B4N2PAs (No. 160), -1% uniaxial strain parallel to [0001] by DFT-PBEsol => volume per atom 9.1 Å^3/atom
Ag2HgGeSSe3 (No. 8) by DFT-PBEsol => incompressibility 52 GPa
ordered Ba0.5Sr0.5GaAl (No. 99) by DFT (r2SCAN) => volume per atom 26.5 Å^3/atom
Y3C (No. 71) by DFT (LDA) => ΔEf -0.18 eV atom⁻¹
ordered ZnS0.75Te0.25 (No. 38) by PET-MAD-S 1.6 (machine-learned potential) => lowest optical phonon frequency at Γ (imaginary shown as negative) 53.97 1/cm
RbSrCaO6I (No. 146) by r²SCAN+D4 => static dielectric constant 8.6
ZrP (No. 225) by hybrid DFT (HSE06) => calculated bandgap energy 0.00 eV
CdBe3S3Se (No. 25), -3% uniaxial strain parallel to [100] by hybrid DFT (HSE06) => volume per atom 17.1 Å^3/atom
ordered Cd0.5Zn0.5Se0.25Te0.75 (No. 156) by r²SCAN+rVV10 => ΔEf -0.52 eV atom⁻¹
HfCr5Ga2 (No. 115) by DFT-PBEsol => elastic tensor component C33 343.3 GPa, elastic tensor component C44 69.49 GPa, Poisson's ratio from the Hill-averaged bulk and shear moduli 0.291, aggregate compressional wave velocity VP 5.805 km s⁻¹, vt (polycrystal) 3.150 km s⁻¹, Debye temperature from elastic constants 445.6 K
RbScC2S6 (R-3) by MACE-MPA-0 (machine-learned potential) (remark: doubtful: it relaxed to a cell whose proportions differ from the given one's by over 8%) => volume per atom 24.6 Å^3/atom
SrH2PbO2BrCl (No. 8), +3% uniaxial strain parallel to [100] by DFT (r2SCAN) => energy difference ΔE with respect to the unstrained lattice 1.727 meV atom⁻¹, axial stress under uniaxial loading (tensile positive) 0.963 GPa
RePd8 (I4/mmm) by GFN1-xTB (tight binding) => VRH shear modulus G 32.23 GPa, E_VRH 89.92 GPa, elastic tensor component C11 184.0 GPa, elastic tensor component C12 115.5 GPa, elastic tensor component C13 128.9 GPa, elastic tensor component C33 169.5 GPa
At2Br (No. 5) by r²SCAN+D3(BJ) => ΔEf -0.45 eV atom⁻¹
WAlO4 (No. 65) by SCAN => volume per atom 9.8 Å^3/atom; vs measured: WAlO4 (C2/m): volume 9.78 Å³/atom (diffraction)
Sr2LaSi6 (No. 191) by DFT-PBEsol => ΔEf -0.48 eV atom⁻¹
YSc2GaN4 (No. 6) by hybrid DFT (HSE06) => volume per atom 13.9 Å^3/atom
cinnabar (HgS) by r²SCAN+D3(BJ) (remark: without LO-TO splitting) => ω_max(Γ) 341 1/cm; vs measured: highest zone-centre phonon 342 cm⁻¹ (Raman and infrared spectroscopy)
ordered Ga0.25Al0.75As (No. 121) by DFT (LDA) => calculated bandgap energy 1.49 eV; vs measured: Ga0.25Al0.75As (alloy, F-43m): band gap 2.0 eV (300 K, indirect, Schottky barrier photoresponse)
NiZnTe (F-43m) by RPA@r²SCAN => ΔEf -0.25 eV atom⁻¹
Ti2NbSi2 (No. 127), -3% uniaxial strain parallel to [110] by DFT (r2SCAN) => mean ε_trans 0.936 %
Ba2Nb2O7 (No. 12), +3% [010] uniaxial strain, lateral dimensions fixed by evGW0@r²SCAN => calculated bandgap energy 5.95 eV
MgGaAlSeSTe2 (No. 1), +1.5% (010) biaxial strain by HISS => calculated minimum direct band gap 3.110 eV
MoAl4 (R-3m) by MACE-MPA-0 (machine-learned potential) => ΔEf -0.02 eV atom⁻¹